Computed values

formula  symmetry  system  functional  result  expt.
Ge4S3Se  R-3m  -  PET-OMAD-S (machine-learned potential)  single-crystal elastic constant C44 60.53 GPa  -
In2TeSe  No. 160  -  PET-OMAD-S+D3(BJ) (machine-learned potential)  single-crystal elastic constant C44 12.75 GPa; Poisson's ratio (Voigt–Reuss–Hill average) 0.300  -
Cd5SSe2Te2  No. 160  -  Stillinger-Weber (force field)  single-crystal elastic constant C44 24.74 GPa  -
HfPI  No. 156  -  PET-MAD-S 1.6+D3(BJ) (machine-learned potential)  single-crystal elastic constant C44 11.36 GPa; Poisson's ratio (Voigt–Reuss–Hill average) 0.204  -
PtCdInZn  P4mm  -  MACE-MPA-0 (machine-learned potential)  single-crystal elastic constant C44 32.14 GPa; Poisson's ratio (Voigt–Reuss–Hill average) 0.383  -
Ag  Fm-3m  -  SCAN  single-crystal elastic constant C44 45.22 GPa  C44 46 GPa (fcc, single crystal)
cadmium mercury zinc telluride Cd2HgZnTe4  No. 156  -  Stillinger-Weber (force field)  single-crystal elastic constant C44 15.71 GPa; Poisson's ratio (Voigt–Reuss–Hill average) 0.321; longitudinal sound speed in the polycrystalline material 3.312 km/s; polycrystalline shear wave velocity 1.700 km/s; θD from the mean sound velocity 177.9 K  -
In2AlP3  P3m1  -  MACE-MPA-0 (machine-learned potential)  single-crystal elastic constant C44 28.18 GPa; Poisson's ratio (Voigt–Reuss–Hill average) 0.312; hardness (Vickers, empirical estimate) 5.018 GPa; longitudinal sound speed in the polycrystalline material 5.557 km/s; polycrystalline shear wave velocity 2.903 km/s; θD from the mean sound velocity 332.8 K  -
Mn5Co3Pt2 intermetallic  No. 123  -  MACE-MPA-0 (machine-learned potential)  single-crystal elastic constant C44 129.3 GPa  -
face-centered cubic titanium  -  -  LDA  single-crystal elastic constant C44 53.39 GPa  -
quartz (silicon dioxide)  No. 154  -  SevenNet-0 (machine-learned potential)  single-crystal elastic constant C44 54.64 GPa; Poisson's ratio (Voigt–Reuss–Hill average) 0.058; longitudinal sound speed in the polycrystalline material 6.088 km/s; polycrystalline shear wave velocity 4.171 km/s; θD from the mean sound velocity 569.9 K  C44 57.94 GPa (α-quartz, single crystal, 298 K), Poisson's ratio 0.08 (α-quartz, isotropic average), longitudinal speed of sound 5970 m/s (quartz, mean over crystal orientations), transverse speed of sound 3850 m/s (quartz, single crystal, 0° Y-cut thickness shear, constant field), Debye temperature 574 K (low quartz, from elastic constants, from averaged shear and compressional velocities)
SrCaO2  P-6m2  -  rigid-ion Morse (force field)  single-crystal elastic constant C44 43.31 GPa  -
2H epsilon-gallium(II) selenide  -  -  PET-OMAD-S+D3(BJ) (machine-learned potential)  single-crystal elastic constant C44 14.71 GPa  C44 12.5 GPa (ε, neutron scattering)
Cd3Zn3S5Se  No. 156  -  MACE-MPA-0 (machine-learned potential)  single-crystal elastic constant C44 15.55 GPa; Poisson's ratio (Voigt–Reuss–Hill average) 0.340; longitudinal sound speed in the polycrystalline material 4.266 km/s; polycrystalline shear wave velocity 2.099 km/s; θD from the mean sound velocity 244.0 K  -
tin(IV) selenide (SnSe2)  No. 122  -  PET-OMat-S (machine-learned potential)  single-crystal elastic constant C44 10.54 GPa; Poisson's ratio (Voigt–Reuss–Hill average) 0.218; longitudinal sound speed in the polycrystalline material 1.903 km/s; polycrystalline shear wave velocity 1.143 km/s; θD from the mean sound velocity 115.5 K  SnSe2 (1T, CdI2-type, P-3m1): Debye temperature 180 K (powder, calorimetric, low-temperature heat capacity)
wurtzite mercuric telluride  No. 186  with the lattice vectors of CdTe  PET-MAD-S 1.6+D3(BJ) (machine-learned potential)  single-crystal elastic constant C44 10.17 GPa; Poisson's ratio (Voigt–Reuss–Hill average) 0.367; longitudinal sound speed in the polycrystalline material 2.799 km/s; polycrystalline shear wave velocity 1.282 km/s; θD from the mean sound velocity 132.0 K  unstrained HgTe (F-43m): Poisson's ratio 0.35 (290 K, Hill average from single-crystal stiffnesses), longitudinal speed of sound 2.76 km/s (298 K), Debye temperature 141 K (from elastic constants, from ultrasonic elastic constants)